Simulation summary

| Formula | Symmetry | System | Functional | Remark | Result | measured |
|---|---|---|---|---|---|---|
| ordered TaTe₂.₅Se₁.₅ | Pm | - | GGA-PBEsol | - | cell volume per atom 26.2 A^3/atom | - |
| barium phosphide (Ba₅P₄) | Cmce | (001) slab, 16.7 Å film | HSE12s | - | calculated E_g 1.13 eV | - |
| lanthanum scandium selenide (LaScSe₂) | - | film, in (11-20) orientation,, about 12 Å thick (on the ordered crystal's own axes), with Lu for the outermost La | HSE | - | calculated E_g 0.00 eV | - |
| MnSeTe | P3m1 | sheet, 2 layers | r²SCAN+rVV10 | doubtful | work function Φ 4.83 eV | - |
| lanthanum tungsten molybdenum carbide (La₂WMoC₃) | Cm | - | rev-vdW-DF2 | doubtful: it includes the strain energy of another functional's geometry | ΔH_f -0.23 eV/atom | - |
| BaSr2Cu | R-3m | - | SevenNet-l3i5 (machine-learned potential) | without LO-TO splitting | top zone-centre optical mode 95 cm-1 | - |
| Sb₆S₃Se₂Te₄ | Cm | 2D slab, 2 layers | HSEsol | doubtful | electron affinity (EA) 4.39 eV | - |
| InGa₄As₃Sb₂ | R3m | - | r²SCAN | - | length of lattice vector a 4.206 Å; cell parameter along the c axis 51.56 Å; calculated density 5.434 g cm⁻³; average nearest-neighbor distance ⟨d_NN⟩ 2.532 Å; minimum interatomic distance 2.452 Å | - |
| barium hafnium zirconium oxide (Ba₃Hf₂ZrO₉) | P-3m1 | neutral barium monovacancy (site 2 of 2), 45-atom cell | HLE16 | - | calculated largest gap near E_F 3.642 eV; calculated HOMO-LUMO energy gap ΔE_HL 0.000 eV | - |
| delafossite ScCuO₂ | R-3m | germanium substituting for copper, 1 in 7 | GGA-PBEsol | - | calculated largest gap near E_F 1.165 eV; calculated HOMO-LUMO energy gap ΔE_HL 0.000 eV | undoped ScCuO2 (3-layer polytype, R-3m): optical gap = 3.88 eV (powder, UV-vis absorption spectra) |
| lanthanum yttrium antimonide (LaY₅Sb₆) | C2/m | - | r²SCAN | - | cell volume per atom 30.8 A^3/atom | - |
| ordered Sr₀.₅Ca₀.₅O₂ | C2/m | - | GGA-PBEsol | - | harmonic average of the effective mass of holes over crystal directions 1.256 m_0; shear modulus (VRH average) 34.31 GPa; Hill-averaged Young's modulus 89.98 GPa; VRH Poisson's ratio 0.311; longitudinal wave speed c_L in a polycrystal 5.649 km s⁻¹ | - |